| compound | space group | system | method | remark | calculated Eg [eV] | experimental value |
|---|---|---|---|---|---|---|
| ordered MoS1.5Te0.5 | P3m1 | - | HSE06@PBE | - | 0.8 | - |
| YAl3Ga2N6 | P3m1 | -3.6% biaxial strain in the (0001) plane | SCAN | - | 0.2 | - |
| Si2N2O | Cmc21 | +1.5% shear strain between [001] and [100] | DFT-LDA | - | 4.8 | - |
| ordered HfSn0.5Si0.5O4 | I-4m2 | -4.5% biaxial strain in the (110) plane, other dimensions held | GGA-PBEsol | - | 4.2 | - |
| Ru4Ge3Pb | R3 | - | GGA-PBEsol | - | 0.0 | - |
| WSeTe | P-3m1 | +2% biaxial strain in the (0001) plane, other dimensions held | GW (G0W0 from PBE) | - | 0.9 | - |
| ordered Sn1.5Si3.5C | P3m1 | at 4 GPa | GGA-PBE | - | 0.0 | - |
| Pt3Fe | Cmmm | +1.5% biaxial strain in the (001) plane | GGA-PBE | - | 0.0 | - |
| LaTi2ScO6 | Cm | - | vdW-DF-C09 | - | 0.0 | - |
| Al2SeS | - | sheet | HSE | - | 2.8 | - |
| VSe | Cmcm | - | GGA-PBEsol | - | 0.2 | - |
| ordered SnS0.5Se0.5 | P4/mmm | +0.8% uniaxial strain along [100] | r²SCAN | - | 0.0 | - |
| ordered Hf0.25Zr0.75O2 | C2/m | - | GGA-PBE | - | 3.7 | - |
| CrZrF6 | Fm-3m | - | GGA-PBEsol | - | 0.0 | - |
| ordered GaP0.4As0.4Sb0.2 | Cm | -1% biaxial strain in the (001) plane | HSE06@PBE | - | 1.3 | - |
| SnSi2 | Fm-3m | - | DFT-LDA | - | 0.0 | - |
| AgAlO2 | P63/mmc | - | HSE06@PBE | - | 2.9 | AgAlO2 (β, cristobalite type): band gap 2.95 eV |
| YNi4B | P6/mmm | +3.6% biaxial strain in the (10-10) plane | r²SCAN | - | 0.0 | unstrained YNi4B (P6/mmm): band gap 0 eV (a metal, no gap) |
| ScTaO4 | P-4m2 | - | GW (G0W0 from PBE) | - | 3.8 | - |
| Fe2CoPt | Cmcm | +4.5% shear strain between [010] and [100] | DFT-LDA | - | 0.0 | - |
| ordered Ge0.25Si0.75O2 | P-4 | +0.5% biaxial strain in the (001) plane | GGA-PBE | - | 5.3 | - |
| ordered GaTe0.5Se0.25S0.25 | P3m1 | +1.2% biaxial strain in the (0001) plane | PBEsol0 | doubtful: the step to a band edge, which was taken from another method's bands, may not hold here | 1.1 | - |
| In6PAs5 | P3m1 | +1.2% biaxial strain in the (0001) plane | DFT-LDA | - | 0.0 | - |
| BaSrZr2O6 | Amm2 | +4.5% biaxial strain in the (001) plane, other dimensions held | GGA-PBE | - | 2.9 | - |
| CaBe2Ge2 | P4/nmm | - | GGA-PBE | - | 0.0 | - |
| PbSi | P3m1 | - | GGA-PBE | - | 0.0 | - |
| MoTe2 | - | 2D sheet | HSE | - | 1.6 | - |
| alpha-quartz GeO2 | P3221 | - | HSEsol | - | 5.2 | band gap 6.6 eV (hexagonal, quartz type) |
| cadmoselite (CdSe) | - | - | HSE06@PBE | - | 1.5 | band gap 1.7 eV (bulk) |
| mitrofanovite Pt3Te4 | R-3m | - | DFT-LDA | - | 0.0 | band gap 0 eV (trigonal layered mitrofanovite, metallic, no gap) |
| ordered ZnS0.5Se0.5 | Pmn21 | +1.6% biaxial strain in the (010) plane | HSE06@PBE | - | 2.6 | - |
| TaNbO5 | Pm | - | HSE | - | 3.4 | - |